DFT results

InHg2AgS4 (Cm)
functional: PET-MAD-S 1.6 (machine-learned potential)
volume: 25.4 Å³ per atom

Mo3GeSi5 (I4mm), under biaxial strain of +2% in the (110) plane
functional: GGA-PBEsol
volume: 14.0 Å³ per atom

Ti3Zr5Ni8 (I4/mmm)
functional: r²SCAN
volume: 15.2 Å³ per atom

TiCo6Si5 (Cmmm)
functional: HSEsol
volume: 10.6 Å³ per atom

C3H6MoN2O6 (P2_1/m)
functional: r2SCAN+rVV10
volume: 10.3 Å³ per atom
lab value: volume 10.82 Å³/atom (173 K, diffraction)

Cu3CaSiGe3O12 (R-3)
functional: r²SCAN
volume: 9.1 Å³ per atom

Co2RuTa (P4/mmm), ε_[100] = +2.4%, uniaxial
functional: GGA-PBEsol
volume: 12.6 Å³ per atom

PdCu5V2 (P-4m2)
functional: GGA-PBEsol
volume: 12.2 Å³ per atom

Ni2Cu (P-3m1), +1.5% biaxial strain in the (0001) plane
functional: LDA
volume: 10.5 Å³ per atom

CoAu5 (Cmmm), AFM stacking of FM (001) layers
functional: GGA-PBEsol
volume: 16.1 Å³ per atom

SnPd6Hf (P4/mmm)
functional: mBEEF
volume: 15.6 Å³ per atom

V2Au3Zn (P4/mmm)
functional: SOGGA11
remark: not the ground state; doubtful
volume: 15.8 Å³ per atom

2H-NiSrO3, under biaxial strain of +0.8% in the (11-20) plane
functional: HSE06
volume: 12.0 Å³ per atom

B1 HfC
functional: GGA-PBEsol
volume: 12.2 Å³ per atom

2H-CuAlO2 (P63/mmc)
functional: SevenNet-0 (machine-learned potential)
volume: 10.2 Å³ per atom
lab value: volume 9.99 Å³/atom (diffraction)

CdScCsCl6 (P312)
functional: r²SCAN
volume: 33.6 Å³ per atom

MoWTaN3 (R3), ε_[0001] = -0.75%, uniaxial
functional: MACE-MPA-0 (machine-learned potential)
volume: 10.3 Å³ per atom

Ag6Co (R-3)
functional: GGA-PBEsol
volume: 15.9 Å³ per atom

L12 TaCo3 (Pm-3m), +3% uniaxial strain along [111]
functional: r²SCAN
volume: 11.9 Å³ per atom
lab value: unstrained TaCo3 (Pm-3m): volume 12.36 Å³/atom (diffraction)

SnGe3C6 (I-4m2)
functional: r²SCAN
volume: 11.5 Å³ per atom

Zn5PbS4Se2 (P3m1)
functional: r²SCAN
volume: 22.5 Å³ per atom

C5H4P2O3Te2 (P-1)
functional: LDA
volume: 13.8 Å³ per atom

Ni2Fe2Mn3 (Imm2), pressurized to 5 GPa
functional: MEAM (force field)
volume: 11.5 Å³ per atom

ReMoNb2Te8 (P3m1)
functional: r2SCAN+rVV10
volume: 26.7 Å³ per atom

Co4P4Se3S (R3), under biaxial strain of +3% in the (11-20) plane
functional: GGA-PBEsol
volume: 14.4 Å³ per atom

Ta2LaSi2 (I4/mmm)
functional: rMS-RPBEl
volume: 19.8 Å³ per atom

cubic Heusler GaMnNi2
functional: GGA-PBEsol
volume: 11.7 Å³ per atom

Ge2SeTe (Pmn2_1), under biaxial strain of +1.2% in the (010) plane
functional: r2SCAN+rVV10
volume: 26.6 Å³ per atom

Al2Ga4PSb5 (P3m1), ε_[1-100] = +0.75%, uniaxial
functional: GGA-PBEsol
volume: 27.3 Å³ per atom

InCuCo3Sb (P3m1)
functional: SevenNet-l3i5 (machine-learned potential)
volume: 14.0 Å³ per atom

InCu4Zn (F-43m)
functional: GGA-PBEsol
volume: 13.6 Å³ per atom

PbHfS3 (Pm-3m)
functional: PET-OMat-S (machine-learned potential)
volume: 24.4 Å³ per atom
lab value: PbHfS3 (Pnma): volume 23.40 Å³/atom (diffraction)